Computed values

At the Boltzmann equation in r2SCAN level, Zn₄Ta₂O₉ (zinc tantalum oxide) (P3̄c1) shows a fractional contribution of intermode tunnelling to κ_ph at room temperature from the phonon Boltzmann equation in r2SCAN of 22.86 %, a κ_ph anisotropy ratio (max/min, 300 K, r2SCAN-BTE) of 1.09, a worst-direction phonon thermal conductivity k_ph at room temperature (Boltzmann transport, r2SCAN) of 2.83 W m⁻¹ K⁻¹, an average phonon broadening relative to mode frequency at room temperature from the BTE with the r2SCAN functional of 4.45 % and an orientation-averaged phonon thermal conductivity at room temperature from r²SCAN Boltzmann transport calculations of 2.92 W m⁻¹ K⁻¹.
According to r²SCAN, TlCuSe₄ (thallium copper selenide) (P2₁2₁2₁) has a high-frequency dielectric constant ε_∞ (r2SCAN) of 12.19.
At the r2SCAN+rVV10 level, Si₂P₂O (P3̄m1) shows a cell volume per atom of 18 A^3/atom.
According to r²SCAN, NaB3Se5 (Pna21) has a cell volume per atom of 23 A^3/atom.
At the r²SCAN level, Ta₂BiLaCa₄O₁₂ (P1) (temperature: 300) shows a phonon thermal conductivity κ_ph in the direction where it is highest, from the Boltzmann equation with r2SCAN at room temperature of 1.87 W m⁻¹ K⁻¹, a κ_L (avg., isotopically pure, 300 K, r2SCAN-BTE) of 1.77 W m⁻¹ K⁻¹, a fractional four-phonon contribution to the inverse lifetime of heat-carrying phonons at room temperature from Boltzmann transport theory at the r2SCAN level of 16.8 %, a r2SCAN BTE mean free path Λ_50 at 50% thermal conductivity accumulation at room temperature of 28.0 nm, a phononic thermal conductivity κ_ph parallel to the crystallographic a axis at room temperature from the BTE at the r2SCAN level of 1.73 W m⁻¹ K⁻¹ and a b-axis κ_l at room temperature obtained by solving the BTE with the r²SCAN functional of 1.78 W m⁻¹ K⁻¹.
At the PBEsol level, MgCu2 (Fd-3m) shows a shear modulus of 37 GPa and a Young's modulus of 98 GPa. In the lab, it shows a shear modulus of 36 GPa (Voigt average from measured stiffnesses).
At the r2SCAN with the coupling to phonons level, V₃BN (Cmcm) (spin-orbit: if heavy) shows a Sommerfeld coefficient γ (r2SCAN, SOC-corrected where applicable) of 8.16 mJ/(mol K²).
According to r²SCAN, B2 AlNi (Pm3̄m) has a cell volume per atom of 12 A^3/atom. As measured, AlNi (Pm-3m) has a volume of 11.96 Å³/atom (diffraction).
At the r²SCAN level, Mg3Ga3N5 (P21/c) shows a lowest exciton binding energy including phonon screening of 0.0194 eV, a radius of the lowest excitonic state with phonon screening of 31.2 Å, an ionic-screening reduction in E_b relative to its value with electronic screening only (lowest exciton, direct or indirect) of 74 % and a 90th-percentile phonon energy weighted by contribution to ionic screening of 96 meV.
At the GW (G0W0@r2SCAN) level, LiZrPdIn (F-43m) (start: r²SCAN) shows a theoretical band-gap energy of 0.9 eV.
At the r²SCAN level, BaAg6Al4Ge2O12 (C2/m) shows a theoretical band-gap energy of 0.0 eV.
According to vdW-DF3-opt2, CsCdInS₃ (cesium cadmium indium sulfide) (Cmcm) has a heat of formation of -0.8 eV atom⁻¹.
According to r²SCAN, the (001) face of Sc₂S₃ (scandium sulfide) (Immm) has a surface energy γ of 0.5 J/m^2.
According to Boltzmann equation in PET-MAD, on a structure that the potential relaxed and DFT didn't, AlN (aluminum nitride) (P6₃mc) (temperature: 300, grain: 20) has a direction-averaged lattice thermal conductivity at room temperature from the phonon BTE with a machine-learning interatomic potential of 285.11 W m⁻¹ K⁻¹, a largest principal value of the lattice thermal conductivity tensor at room temperature (machine learning interatomic potential, phonon BTE) of 287.22 W m⁻¹ K⁻¹, a LTC in the most thermally resistive direction at room temperature from the phonon Boltzmann equation with MLIP force constants of 280.88 W m⁻¹ K⁻¹, a κ_L anisotropy (max/min) at room temperature from the phonon BTE with an ML potential of 1.02, an average lattice thermal conductivity without isotope scattering at room temperature from the Boltzmann transport equation with a machine-learned interatomic potential of 285.39 W m⁻¹ K⁻¹ and a phonon ⟨Γ/ω⟩ at room temperature (MLIP, BTE) of 0.20 %. Measurements on AlN (wurtzite, P63mc) find a thermal conductivity of 2.5 W/(cm K), or 250 W/(m K) (single crystal, 300 K).
According to r2SCAN+rVV10, Pd₄Mg₄LiGeSb₃ (Pmm2) has a heat of formation of -0.6 eV atom⁻¹.
At the r²SCAN level, the (100) surface of TmMgS2 (Fd-3m) shows a work function Φ of 2.1 eV.
At the r2SCAN+rVV10 level, Ga₂In₂AuAg₃Te₈ (P2) shows a cell volume per atom of 32 A^3/atom.
According to an index that was given by hand, Pb₂MgWO₆ (lead magnesium tungsten oxide) (Pa3̄) (gap: HSE06, wavelength: 193, period: 100, width: 30, height: 150) (remark: with an index that was given by hand) has a wire-grid polarizer extinction ratio at 193 nm of 45.0 dB, an optical transmission through the wire-grid polarizer (WGP) at 193 nm of 27 %, a Re(ñ) of the film at 193 nm of 2.19 and an extinction coefficient k of the film at 193 nm of 1.23.
At the the Boltzmann equation for a metal (r2SCAN, scaled by Ziman's formula, with PBEsol's spin-orbit correction) level, intermetallic CaRhIr (Cmcm) (spin-orbit: if heavy) shows a phonon contribution to the resistivity at 77 K from Ziman's formula with the r2SCAN functional and any spin-orbit coupling (SOC) correction of 6.10 μΩ cm.
At the HSE06 level, intermetallic RuGa₂Al (P4₂/mnm) shows a theoretical E_g^dir of 1.11 eV.
At the r²SCAN level, 2H-AuAlO2 (P63/mmc) shows a heat of formation of -2.1 eV atom⁻¹.
According to r²SCAN, Li5MgAg5Sb4 (Pm) has a net magnetic moment μ of 0.0 Bohr magnetons per atom.
At the r²SCAN level, Sc₄BiSi₂O₄ (I4/mmm) shows a theoretical band-gap energy of 0.0 eV.
According to r2SCAN, with independent particles, Y6Ga2O (P21/c) has an extinction coefficient k of the film at 248 nm of 1.62 and a Re(ñ) of the film at 248 nm of 1.71.